Crystal	Space group	Method	Remark	Computed VBM–CBM gap [eV]	expt.
Sc3NiSi3	C2/m	GGA-PBE	-	0.00	-
orthorhombic RbFeO₂	#33	r2SCAN+U+rVV10	-	3.66	-
tetragonal Na₇AsTe₂	#139	HSE06	-	1.13	-
La3Pd3GeP2	P63/mmc	r²SCAN	-	0.00	-
tetragonal Na₂Ti₂Sb₂O	#139	r²SCAN	-	0.00	-
tetragonal ScSbO₄	#119	HSE06	-	4.56	-
hexagonal AgWF₈	#186	r2SCAN+U+rVV10	-	0.69	-
tetragonal Na₂PrMn₂As₃	#139	r²SCAN	4f levels left out	0.00	-
cubic PrMgPb₇	#216	r2SCAN+rVV10	4f levels left out	0.00	-
monoclinic CsNbI₄Cl₂	#5	DD-r2SCANH with spin-orbit coupling	-	1.95	-
tetragonal Li₅PS	#123	HSE06	-	2.10	-
tetragonal CaSiN₂	#122	DD-RSH-CAM	-	6.29	CaSiN2 (Pbca): optical gap = 4.5 eV (at an unstated temperature, by diffuse reflectance)